Calculated properties

crystal, space group, system, method, remark, result, experiment
ScPt3, Pm-3m, on the lattice of GdPt3, DFT-PBE, -, average DOS within approximately ±0.2 eV of the Fermi level 0.767 states/eV per atom; ⟨vF⟩ 3.574 10⁵ m/s, -
cubic Au2Na, Fd-3m, -, DFT-PBEsol, -, average DOS within approximately ±0.2 eV of the Fermi level 0.227 states/eV per atom, -
IrPt, Pm-3m, -, DFT-PBE, -, average DOS within approximately ±0.2 eV of the Fermi level 1.539 states/eV per atom; ⟨vF⟩ 3.578 10⁵ m/s, -
W2Ta3, Fmmm, -, r²SCAN+rVV10, -, average DOS within approximately ±0.2 eV of the Fermi level 0.842 states/eV per atom, -
BiSbSeTe2, R3m, -, DFT (LDA), without LO-TO splitting, highest optical phonon frequency at Γ 172 cm^-1, -
tetragonal Co4MnNi3, P-4m2, -, MEAM (force field), -, mean atomic volume 11.1 Å³/atom, -
rhombohedral yttrium monoaluminate, R32, "-3% [0001] uniaxial strain, lateral dimensions fixed", DFT-PBEsol, -, theoretical band gap 4.03 eV, -
CaFe2OS2, Pmmn, -, DFT-PBEsol, -, mean atomic volume 16.5 Å³/atom, -
Sc2Ge2Se5, P-3m1, -, DFT (LDA), -, formation energy -1.03 eV atom⁻¹, -
trigonal HgMnTe2, P-3m1, -, WC, -, total magnetic moment per atom 0.63 μB/atom, -
RbAlO2, Pna21, -3% biaxial strain in the (001) plane, DFT-PBE, -, mean atomic volume 15.5 Å³/atom, unstrained RbAlO2 (Fd-3m): volume 15.47 Å³/atom (diffraction)
trigonal CaMn2Sb2, P-3m1, -, DFT-r2SCAN, -, total magnetic moment per atom 0.00 μB/atom, -
SnGe7, R3, +3.6% biaxial strain in the (0001) plane, PET-MAD-S 1.6 (machine-learned potential), -, mean atomic volume 23.3 Å³/atom, -
δ-tantalum(III) nitride, Fm-3m, -, DFT-PBE, -, average DOS within approximately ±0.4 eV of the Fermi level 0.397 states/eV per atom, -
orthorhombic Ba3O9Ti2Zr, Cmmm, "biaxial ε∥ = -1.6%, (001) plane", DFT-PBE, -, elastic strain energy 7.666 meV per atom; ⟨σ∥⟩ (tension positive) -5.555 GPa, -
rhombohedral CdFe4GeMn2, R-3m, -, TPSS, -, average DOS within approximately ±0.2 eV of the Fermi level 1.246 states/eV per atom; spin polarisation in the vicinity of the Fermi level -7.98 %; largest atomic spin magnetic moment 2.008 Bohr magnetons, -
CsRbSnF6, P-3m1, P-3m1 order with 100% unlike pairs, DFT-PBE, doubtful, hole conductivity effective mass (directional harmonic mean) 8.065 m_e, -
TaHf2NbC4, Pmmm, -, PW91, -, average DOS within approximately ±0.2 eV of the Fermi level 0.391 states/eV per atom, -
orthorhombic Si3Sn, Pmma, constrained to the GeSi3 lattice, DFT-PBE, -, average DOS within approximately ±0.2 eV of the Fermi level 0.124 states/eV per atom, -
orthorhombic O5TaV, Pmn2_1, "biaxial ε∥ = -1.5%, (100) plane", DFT-PBE, -, lattice parameter a 3.800 angstrom; b lattice parameter 3.921 angstrom; unit cell dimension c 12.29 angstrom; density ρ 5.655 g/cc; mean nearest-neighbour distance 1.791 angstrom; d_min(Ta–first shell) 1.842 angstrom, -
monoclinic IrPt2Si4Ti, Pm, -, MACE-MPA-0 (machine-learned potential), without LO-TO splitting, highest optical phonon frequency at Γ 355 cm^-1, -
Ni3Pt, Pm-3m, on the lattice of Ni3Fe, DFT-PBEsol, -, "average DOS within approximately ±0.2 eV of the Fermi level 1.590 states/eV per atom; spin polarisation in the vicinity of the Fermi level -47.96 %; largest atomic spin magnetic moment 0.524 Bohr magnetons; ħω_p (directional average) 6.982 eV; product of resistivity and electron mean free path, averaged over directions 4.265 10⁻¹⁶ Ω m²", -
rhombohedral AlCuIN, R3m, -, DFT-PBE, -, average DOS within approximately ±0.2 eV of the Fermi level 0.374 states/eV per atom; ⟨vF⟩ 3.585 10⁵ m/s, -
orthorhombic CoFeTe2, Imm2, -, DFT-PBEsol, -, mean atomic volume 17.1 Å³/atom, -
trigonal BaK2MgO8P2, P-3m1, -, DFT (LDA), doubtful: it includes the strain energy of another functional's geometry, formation energy -2.88 eV atom⁻¹, -
scandium orthoaluminate perovskite, Pnma, "biaxial ε∥ = +2.4%, (001) plane", DFT-PBE, -, lowest Γ-point phonon frequency excluding acoustic modes (imaginary reported as negative) 139.1 cm^-1; mean electronic dielectric constant ε∞ 4.472; directionally averaged long-wavelength refractive index 2.115, -
tetragonal CrCuGaW, P4mm, at a pressure of 12 GPa, DFT-PBE, -, mean atomic volume 13.1 Å³/atom, -
monoclinic HfSi4Ti3, Pm, +1% [010] uniaxial strain, PET-OMat-S (machine-learned potential), -, "elastic strain energy 0.934 meV per atom; uniaxial stress (+ tensile, − compressive) 1.851 GPa", -
D023 Pd3Tl, -, "biaxial ε∥ = +0.5%, (110) plane", DFT-PBEsol, doubtful, average DOS within approximately ±0.2 eV of the Fermi level 0.364 states/eV per atom, -
Cd4SSe3, Cm, -, RPBE, -, hole conductivity effective mass (directional harmonic mean) 0.255 m_e, -
orthorhombic GeO8Sn3, Pmmm, "biaxial ε∥ = -1%, (001) plane", PET-OMat-S (machine-learned potential), -, mean atomic volume 11.7 Å³/atom, -
rhombohedral AlAsGaSb, R3m, "biaxial ε∥ = +0.8%, (0001) plane", DFT-PBE, without LO-TO splitting, highest optical phonon frequency at Γ 309 cm^-1, -